We ran r2SCAN+U on Mg<sub>3</sub>Ti<sub>9</sub>O<sub>20</sub> [P1] and found that its E<sub>VBM</sub> − E<sub>VBM</sub>(opposite spin) is 0.32 eV and its width of the fully spin-polarized energy window above the CBM is 0.04 eV.

When Fe<sub>3</sub>(PO<sub>4</sub>)<sub>4</sub> [P2<sub>1</sub>/c] is calculated with r2SCAN+U, the P–O nearest-neighbor distance is 1.52 Å and the Fe–O nearest-neighbor distance is 1.87 Å.

When ZrRh4Sn6 [I-42m] is calculated with DFT-r2SCAN, the number of 5p electrons per tin atom in filled states is 2.5 and the E<sub>F</sub>-referenced center of mass of the occupied Sn 5p partial DOS is -3.66 eV.

When LiAgTcF<sub>6</sub> [P-31c] is calculated with DFT-r2SCAN, the m<sub>e</sub>* (DOS) is 34 m_0, the conduction band effective density of states N<sub>c</sub> at 300 K is 5e+21 cm^-3, the energy distance to the next-lowest conduction band with the same spin orientation is 0.05 eV, the valence-band hole effective mass is 12 m_0, the effective hole mass for density of states calculations is 15 m_0 and the effective density of states for holes at T = 300 K is 1.4e+21 cm^-3.

When Sc<sub>5</sub>Mg<sub>3</sub> [P4/mmm] is calculated with DFT-r2SCAN, the electron count per formula unit in the interstitial region is 0.98.

We ran DFT-r2SCAN on TiFePd2 [P4/mmm] and found that its slope of ln(magnetic moment) vs. ln(volume) is 0.97 and its bulk modulus (K) is 172 GPa.

We ran DFT-HSE06 on CoPO<sub>4</sub> (cobalt(III) phosphate) [P2<sub>1</sub>] and found that its calculated VBM–CBM gap is 3.00 eV.

We ran r2SCAN+rVV10 on Ga<sub>2</sub>Te<sub>3</sub> (gallium(III) telluride) [Cm] and found that its number of 4s electrons per gallium atom in filled states is 1.2, its E<sub>F</sub>-referenced center of mass of the occupied Ga 4s partial DOS is -6.99 eV, its number of 4p electrons per gallium atom in filled states is 1.9, its number of 5s electrons per tellurium atom in filled states is 1.7, its E<sub>F</sub>-referenced center of mass of the occupied Te 5s partial DOS is -11.16 eV and its number of 5p electrons per tellurium atom in filled states is 4.2.

We ran DFT-r2SCAN on HfZrB<sub>3</sub> [Cmcm] and found that its N(E<sub>F</sub>) with SOC is 0.23 per eV per atom and its spin-orbit-corrected cohesive energy E<sub>coh</sub> is 6.99 eV atom⁻¹.

We ran DFT-r2SCAN on Cu2ZrTeS2 [C2/m] and found that its Cu–S nearest-neighbor distance is 2.18 Å, its Zr–S nearest-neighbor distance is 2.43 Å and its Cu–Te nearest-neighbor distance is 2.62 Å.

When La<sub>3</sub>Rh<sub>2</sub>AgIn<sub>3</sub> [P-62m] is calculated with DFT-r2SCAN, the main component V<sub>zz</sub> of the EFG tensor at In is -3.33 ×10²¹ V/m², the EFG asymmetry parameter η at the In site is 0.86, the In quadrupolar coupling constant C<sub>Q</sub> (absolute value) is 62.1 MHz and the highest pure quadrupole resonance frequency of indium is 9.70 MHz.

When RaTe<sub>3</sub> [P-42<sub>1</sub>m] is calculated with r2SCAN+rVV10, the energy above the convex hull is 0.0 meV per atom, the cohesive energy is 3.35 eV atom⁻¹, the crystallographic density D<sub>x</sub> is 6.86 g cm⁻³ and the formation energy E<sub>f</sub> calculated with spin–orbit coupling (SOC) is -1.045 eV atom⁻¹.

We ran DFT-r2SCAN on LaYbS<sub>3</sub> [Cmcm] and found that its bulk-to-shear modulus ratio is 2.26, its v<sub>l</sub> is 4.53 km s⁻¹, its shear wave velocity is 2.39 km s⁻¹, its average acoustic velocity is 2.67 km s⁻¹, its Debye characteristic temperature is 276 K and its κ<sub>min</sub> is 0.62 W/m-K.

When In<sub>2</sub>VF<sub>4</sub> [Pbam] is calculated with r2SCAN+U (remark: elastically unstable), the crystallographic density D<sub>x</sub> is 4.68 g cm⁻³.

We ran DFT-r2SCAN on HfPdPtCu [I-4m2] and found that its spectral width of the hyperbolic regime is 0.18 eV and its average interband ε₂ between 800 and 2500 nm is 10.

We ran DFT-r2SCAN on BaSiTeO<sub>6</sub> [P-31c] and found that its V/N is 14.0 Å^3/atom.

We ran DFT-r2SCAN on KH<sub>2</sub>PO<sub>3</sub>S [Cm] and found that its dE_g/dP is 152 meV/GPa, its calculated band gap volume deformation potential is -3.77 eV, its calculated dE_g^dir/d ln V is -4.18 eV and its bulk modulus (K) is 24.9 GPa.

We ran DFT-r2SCAN on Pb<sub>2</sub>SnF<sub>8</sub> [C2/m] and found that its ΔE<sub>f</sub> is -2.66 eV atom⁻¹.

We ran DFT-r2SCAN on ordered AuIn<sub>0.8</sub>Al<sub>0.2</sub> [P1] and found that its Au–Al nearest-neighbor distance is 2.50 Å and its Au–In nearest-neighbor distance is 2.79 Å.

When ScAgAs<sub>2</sub> [P4/nmm] is calculated with DFT-r2SCAN, the number of 3d electrons per scandium atom in filled states is 1.8, the E<sub>F</sub>-referenced center of mass of the occupied Sc 3d partial DOS is -2.18 eV, the number of 4d electrons per silver atom in filled states is 9.8, the E<sub>F</sub>-referenced center of mass of the occupied Ag 4d partial DOS is -4.78 eV, the number of 4s electrons per arsenic atom in filled states is 1.7 and the E<sub>F</sub>-referenced center of mass of the occupied As 4s partial DOS is -10.76 eV.

We ran r2SCAN+U on ZnCoF<sub>6</sub> [R-3] and found that its bulk-to-shear modulus ratio is 1.26, its v<sub>l</sub> is 4.52 km s⁻¹, its shear wave velocity is 2.81 km s⁻¹, its average acoustic velocity is 3.10 km s⁻¹, its Debye characteristic temperature is 412 K and its κ<sub>min</sub> is 1.1 W/m-K.

We ran DFT-r2SCAN on ScZrCu<sub>2</sub>Sn<sub>2</sub> [P3m1] and found that its Drude plasma energy ħΩ_p is 2.64 eV, its r.m.s. Fermi speed is 3.40 ×10⁵ m/s, its product of resistivity and mean free path is 24.4 ×10⁻¹⁶ Ω m², its minimum plasma frequency is 2.60 eV, its plasma frequency along the direction where it is highest is 2.73 eV and its ρλ along the most favorable axis is 21.9 ×10⁻¹⁶ Ω m².

We ran DFT-r2SCAN on K<sub>3</sub>Hg<sub>4</sub> [Immm] and found that its Re ε<sub>r</sub> at 633 nm wavelength is -0.44 and its imaginary permittivity ε″ at 633 nm is 1.9.

When MnS<sub>2</sub> (manganese disulfide) [C2/m] is calculated with DFT-HSE06, the calculated VBM–CBM gap is 0.70 eV. Experimentally, MnS2 (Pa-3) has a band gap of 2.0 eV (approximate value quoted from Zhou et al.).